- Ru4Ga2Al2Si3 (#54): DFT-r2SCAN calculated VBM–CBM gap 0.43 eV
- BeGeF6 (#148): DFT-r2SCAN density 4.15 g/cm3, energy relative to competing phases 49 meV atom⁻¹, cohesive energy 4.48 eV atom⁻¹
- orthorhombic IrSi: DFT-PBEsol calculated VBM–CBM gap 0.00 eV
- LiWO2 (C2/c): r2SCAN+U V/N 9.8 Å^3/atom
- Al2Nb6O11 (#164), temperature: 300, grain: 50: Boltzmann equation in r2SCAN directionally averaged lattice thermal conductivity κ_L at 300 K from the r2SCAN phonon BTE 25.57 W/mK, lattice contribution to the thermal conductivity along the least conducting axis at 300 K, calculated by solving the BTE with the r²SCAN functional 17.78 W/mK, κ_L,max/κ_L,min at 300 K (r2SCAN, BTE) 1.66, mean fractional phonon linewidth at T = 300 K from r²SCAN Boltzmann transport calculations 0.78 %, proportion of κ_L due to wave-like phonon tunnelling at 300 K (Boltzmann equation, r2SCAN) 1.04 %, isotropically averaged lattice contribution to the thermal conductivity for a crystallite size of 50 nm at 300 K (DFT, r2SCAN) 7.5 W/mK
- TaW2GeSi5 (#129), (001) slab: DFT-r2SCAN work function 4.55 eV
- Cd4Sb3As (P21), temperature: 600, bands: hse06, carriers: holes, doping: 19: r2SCAN's bands fitted to HSE06's (with spin-orbit coupling) E_g of the adopted band structure in HSE06 with spin-orbit interaction 0.35 eV
- Cs2ZnTiO4 (#82): a fit to the RPA's screening (on r2SCAN's bands) inverse screening length μ 1.32 Å⁻¹
- ZrAu3 (#59): r2SCAN+rVV10 G-modulus 52 GPa, elastic modulus 142 GPa
- B19 WIr (#51): DFT-r2SCAN magnetic moment 0.00 μ_B/atom
- LiCuSb (#129): DFT-r2SCAN magnetic moment 0.00 μ_B/atom
- Sr3LaO4 (Pm-3m): DFT-PBEsol calculated VBM–CBM gap 0.00 eV
- hexagonal perovskite BaNiO3: r2SCAN+U+rVV10 density 6.23 g/cm3, energy relative to competing phases -72 meV atom⁻¹
- SnGeTe2 (#8): HSE06 with spin-orbit coupling E_g,dir − E_g (HSE06+SOC) 0.08 eV, SOC-induced band gap narrowing (HSE06) 0.14 eV
- NaFe2Rh3O8 (P4332): r2SCAN+U G-modulus 61 GPa, elastic modulus 166 GPa
- Pb5BiTe6 (#164), start: r²SCAN: G₀W₀@r2SCAN inelastic lifetime τ of 2 eV electrons in the G0W0 approximation 7.5 fs, G0W0 electron inelastic mean free path at 2 eV 8.2 nm, G0W0 quasiparticle lifetime of holes 2 eV below the Fermi level 21.6 fs, G0W0 hole inelastic mean free path at 2 eV 14.0 nm, G0W0 electron inelastic mean free path at 5 eV 2.2 nm
- PtPS (#60): DFT-r2SCAN magnetic moment 0.00 μ_B/atom
- KLiTe (P63/mmc): HSE06+D3 V/N 28.3 Å^3/atom; vs expt.: KLiTe (P4/nmm): volume = 30.12 Å³/atom (diffraction)
- Ta5GaSn2 (#140): r2SCAN, for the best-conducting or the mean polarisation (remark: above a zero of ε1 at 0.98 eV that is too damped to count) ħω_p of the lowest plasmon (most conductive polarisation or polarisation average) 20.24 eV
- ErHf3Ru4 (#229), (100) slab: DFT-r2SCAN surface energy 2.53 J/m²
- Cd2SeS (#115): DFT-HSE06 calculated E_g (direct) 1.72 eV, calculated band gap with SOC 1.63 eV
- HgCd3Se4 (#115): r2SCAN+rVV10 formation energy per atom -0.60 eV atom⁻¹
- MgZnB24C4 (#44), temperature: 300: Boltzmann equation in r2SCAN lattice thermal conductivity (κ_xx + κ_yy + κ_zz)/3 at 300 K in r2SCAN 16.7 W/mK, lattice contribution to the thermal conductivity along the least conducting axis at 300 K, calculated by solving the BTE with the r²SCAN functional 8.74 W/mK, κ_L,max/κ_L,min at 300 K (r2SCAN, BTE) 2.63, mean fractional phonon linewidth at T = 300 K from r²SCAN Boltzmann transport calculations 1.36 %, proportion of κ_L due to wave-like phonon tunnelling at 300 K (Boltzmann equation, r2SCAN) 3.42 %
- Li4CdP2 (#9): r2SCAN+rVV10 density 3.09 g/cm3, energy relative to competing phases 14 meV atom⁻¹, cohesive energy 2.81 eV atom⁻¹